Calculated properties

Compound & Space group & System & observed & Method & Result \\
\hline
ZrTiO2 & P31m & - & - & r2SCAN & volume per atom 11.6 Å³ per atom \\
Pt4AuInP(111) slab & P4/mmm & - & - & r2SCAN & surface energy per unit area 1.10 J/m^2 \\
Y6MoO12 & R-3 & - & - & r2SCAN & E_f -3.56 eV per atom \\
B2 PtAl & - & - & PtAl (P213): formation enthalpy = -199.9 kJ/mol (quoted from the de Boer and Pretorius compilations) & PBE & E_f -0.92 eV per atom \\
Pt2Be & Fm-3m & (110) surface & - & PBE & surface energy per unit area 1.80 J/m^2 \\
SiC: 4H-SiC with 2 N added and 3 C removed, in charge state +2, structure 46e29c & - & - & - & r2SCAN & E − E_start -0.34 eV \\
HfO2: monoclinic HfO2 with 3 C, 1 F and 1 H added, and 3 O removed, in charge state +2, structure 357b05 & - & - & - & PBEsol & E − E_start -4.88 eV \\
NdNiGe & P4/nmm & - & - & a learned potential, on a structure that the potential relaxed and DFT didn't & equilibrium volume V0 from ML force field relaxation only (no DFT relaxation) 19.33 Å³ per atom; MLIP formation energy (MLIP-relaxed structure, no DFT relaxation) -0.739 eV per atom; MLIP energy above competing phases (MLIP-relaxed structure, no DFT relaxation) 35 meV atom⁻¹ \\